compound; space group; experiment; method; remark; energy of formation [eV/atom]
Mo2Ru3Al; Cmmm; -; SevenNet-l3i5 (machine-learned potential); -; -0.20
tetragonal CsInTe2; I-4m2; -; DFT-LDA; -; -0.69
Ba2PbF6; Immm; -; SevenNet-0 (machine-learned potential); -; -3.37
rhombohedral GaSb3STe5; R3m; -; r²SCAN+rVV10; -; -0.16
Cu2Sn; Fm-3m; -; WC; -; 0.41
rhombohedral Os4Si3Ge; R3; -; DFT (PBEsol); -; -0.28
D03 Mg3La; -; formation enthalpy -51.7 kJ/mol (DO3); MACE-MPA-0 (machine-learned potential); -; -0.13
tetragonal W2TiB2; P4/mbm; -; SevenNet-0 (machine-learned potential); -; -0.61
cubic W3Ir; Pm-3n; -; DFT (PBEsol); -; -0.03
tetragonal PdCu2In; P4/mmm; -; DFT (PBEsol); -; -0.20
Y2S; P63mc; -; SevenNet-l3i5 (machine-learned potential); -; -1.31
trigonal Na2PdF6; P-3m1; -; SevenNet-l3i5 (machine-learned potential); -; -1.99
tetragonal NbPt; P4/mmm; -; MACE-MPA-0 (machine-learned potential); -; -0.65
hexagonal YRuGa; P-62m; -; r²SCAN+SOC; -; -0.55
orthorhombic ZnSbSe; Pmn21; -; r²SCAN+rVV10; doubtful: it includes the strain energy of another functional's geometry; -0.19
Ni2AgIn; P4/mmm; -; DFT (PBEsol); -; -0.01
orthorhombic Ti2Ga; Cmcm; Ti2Ga (P63/mmc): formation enthalpy -117 kJ/mol, or -0.404 eV per atom (give or take 0.015, by high-temperature direct synthesis calorimetry); r²SCAN+SOC; -; -0.40
AgH3NBr; P21/m; -; TM; -; -0.39
rhombohedral InAl2B2As5; R3m; -; r2SCAN meta-GGA; -; -0.08
tetragonal Cd2GeSiAs4; I-42m; -; PET-MAD-S 1.6 (machine-learned potential); -; -0.11
trigonal Zr4TiVN6; P3m1; -; SevenNet-0 (machine-learned potential); -; -1.53
tetragonal CaHfGa; P4/nmm; -; PET-MAD-S 1.6 (machine-learned potential); -; -0.36
orthorhombic NiAl2; Cmmm; -; r2SCAN meta-GGA; -; -0.35
MgCdZnSe3; R3m; -; PET-OMAD-S (machine-learned potential); -; -0.80
LiYTe2; P-3m1; -; DFT (PBEsol); -; -1.32
tetragonal Ba2CaRuS6; I4/m; -; r2SCAN meta-GGA; -; -1.42
Li2TlP; Fm-3m; -; r2SCAN meta-GGA; -; -0.38
trigonal LaRhPoO6; P312; -; r2SCAN meta-GGA; -; -1.72
rhombohedral InGa5ScSb7; R3m; -; DFT (PBEsol); -; -0.12
rhombohedral KNaPb2Br6; R3; -; BEEF-vdW; -; -1.43
MoPt; Pmma; -; r²SCAN+rVV10; doubtful: it includes the strain energy of another functional's geometry; -0.35
cubic Au3Ge; Pm-3m; -; DFT-LDA; -; 0.08